First-principles data

When CdHg2Zn3Se6 (Pmm2) is calculated with DFT-HSE06, the calculated band-gap energy is 1.18 eV.
When Mg2Ga2Se3Te2 (P-3m1) is calculated with TASK, the average electron effective mass is 0.30 m0.
We ran LDA (VWN) on Au2Pt3 (P-3m1) (under biaxial strain of +3% in the (11-20) plane, other dimensions fixed) and found that its N(E) within ~0.2 eV of EF is 1.025 states/eV per atom.
When TaAu3 (I4/mmm) is calculated with DFT-r2SCAN, the formation enthalpy is 0.03 eV atom⁻¹.
We ran DFT-PBEsol on CdLi2GeSe2Te2 (Fmm2) and found that its isotropic shear modulus μ (Hill approximation) is 11.76 GPa, its E_VRH is 31.41 GPa, its isotropic Poisson ratio (VRH) is 0.336, its polycrystalline longitudinal elastic wave velocity vl is 3.173 km s⁻¹ and its shear sound speed (polycrystalline) is 1.579 km s⁻¹.
We ran DFT-r2SCAN on KF2 (I4/mmm) and found that its unit-cell edge length a is 3.638 Å, its unit-cell parameter c is 7.372 Å, its mass per unit volume is 2.624 g cm⁻³, its average nearest-neighbor distance is 2.209 Å and its average nearest-neighbor distance around K (CN = 10) is 2.743 Å.
When Mg4Si3GeN8 (P1) (+1.2% [010] uniaxial strain) is calculated with DFT-r2SCAN, the energy difference ΔE with respect to the unstrained lattice is 1.218 meV atom⁻¹ and the uniaxial stress (tension positive) is 3.012 GPa.
When CuIrZr (Cmcm) (under 10 GPa pressure) is calculated with SevenNet-0 (machine-learned potential), the V/N is 15.7 Å³ per atom.
When ZrAg2SeTe2 (Cmc21) is calculated with DFT-r2SCAN, the calculated smallest direct gap is 0.339 eV.
We ran DFT-PBEsol on ScAl3N4 (Pm) (+1% biaxial strain in the (100) plane) and found that its energy difference ΔE with respect to the unstrained lattice is 2.114 meV atom⁻¹ and its mean in-plane stress σ∥ (positive = tensile) is 3.036 GPa.
When Cd4Se2STe (Pm) is calculated with mBEEF, the V/N is 29.9 Å³ per atom.
When SnMg3SrN4 (Cm) ((001)-plane biaxial strain: +1.5%) is calculated with evGW@r2SCAN, the calculated band-gap energy is 2.52 eV.
We ran DFT-r2SCAN on PdAl2 (Fm-3m) (remark: without LO-TO splitting) and found that its highest phonon wavenumber at q = 0 (without LO–TO splitting) is 282 cm-1.
When Al6P3AsSb2 (P3m1) (-0.5% uniaxial strain along [0001]) is calculated with mBEEF, the energy difference ΔE with respect to the unstrained lattice is 0.279 meV atom⁻¹ and the uniaxial stress (tension positive) is -0.736 GPa.
When In3Ga2P3As2 (Imm2) (+2% biaxial strain in the (001) plane, other dimensions held) is calculated with DFT-PBEsol (remark: without LO-TO splitting), the highest phonon wavenumber at q = 0 (without LO–TO splitting) is 321 cm-1.
We ran DFT-r2SCAN on wurtzite BP (P63mc) and found that its isotropic average of the lattice thermal conductivity tensor at room temperature is 405.4 W m⁻¹ K⁻¹, its phonon thermal conductivity κph in the plane normal to c at room temperature is 427.7 W m⁻¹ K⁻¹, its lattice contribution to the c-axis thermal conductivity at room temperature is 360.9 W m⁻¹ K⁻¹ and its average lattice thermal conductivity of the isotopically pure crystal at room temperature is 440.1 W m⁻¹ K⁻¹. Measurements on BP (F-43m) find a thermal conductivity of 350 W/(m K) (300 K). Measurements on BP (cubic, F-43m) find a thermal conductivity of 500 W/(m K) (298 K).
When Cu3AuIn8 (Pm-3m) is calculated with WC, the N(E) within ~0.4 eV of EF is 0.328 states/eV per atom.
When PbCd3SeS3 (Cm) is calculated with DFT-PBEsol (remark: doubtful), the hole eff. mass (directional harmonic avg.) is 0.944 m0.
We ran BLYP on VW3 (P4/mmm) and found that its V/N is 16.0 Å³ per atom.
We ran DFT-r2SCAN on CdAg2TiS4 (I-4) and found that its formation enthalpy is -0.81 eV atom⁻¹.
When ZnCdMgSe3 (Imm2) is calculated with DFT-PBEsol (remark: doubtful), the εs is 9.5.
When SnMo3S6Te2 (P3m1) is calculated with BEEF-vdW, the formation enthalpy is -0.46 eV atom⁻¹.
We ran DFT-PBEsol on GaAsS4 (I-4) and found that its isotropic shear modulus μ (Hill approximation) is 13.80 GPa, its E_VRH is 33.78 GPa, its elastic modulus C11 is 37.14 GPa, its elastic modulus C12 is 0.29 GPa and its elastic modulus C13 is 22.62 GPa.
We ran DFT-HSE06 on KBiZr2O6 (P4mm) (on the lattice of KBiTi2O6) (remark: doubtful: it relaxed to a cell whose proportions differ from the given one's by over 8%; without LO-TO splitting) and found that its highest phonon wavenumber at q = 0 (without LO–TO splitting) is 904 cm-1.
When HfAgBaNaSe4 (I-4) is calculated with TM, the average electron effective mass is 0.61 m0.
We ran DFT-PBEsol on Mg2Si2P2SbAs (P1) and found that its calculated band-gap energy is 0.82 eV.
When ordered AlSb0.6As0.4 (Cm) is calculated with MACE-MPA-0 (machine-learned potential), the isotropic shear modulus μ (Hill approximation) is 27.49 GPa, the E_VRH is 71.47 GPa, the isotropic Poisson ratio (VRH) is 0.300, the empirically estimated Vickers hardness is 4.151 GPa, the polycrystalline longitudinal elastic wave velocity vl is 4.907 km s⁻¹ and the shear sound speed (polycrystalline) is 2.623 km s⁻¹.
We ran DFT-HSE06 on TiHf2Sb (P4/mmm) (remark: doubtful: it includes the strain energy of another functional's geometry) and found that its formation enthalpy is -0.39 eV atom⁻¹.
We ran DFT-PBEsol on Sc2YLaGe2O10 (C2) and found that its formation enthalpy is -2.93 eV atom⁻¹.
We ran DFT-r2SCAN on PtCs2F4Cl2 (I4/mmm) (-2% [001] uniaxial strain) (remark: without LO-TO splitting) and found that its highest phonon wavenumber at q = 0 (without LO–TO splitting) is 561 cm-1.
We ran LAK on MoN (P63/mmc) ((10-10)-plane biaxial strain: -1.2%) and found that its calculated band-gap energy is 0.00 eV. Measurements on unstrained MoN (hexagonal, ordered, P63mc) find a band gap of 0 eV (a metal, no gap).
We ran DFT-r2SCAN on Zn4Pb2S5Se (R3m) (using the Hg2Zn4S5Se cell parameters) and found that its lowest optical phonon frequency at Γ (imaginary shown as negative) is -47.21 cm-1.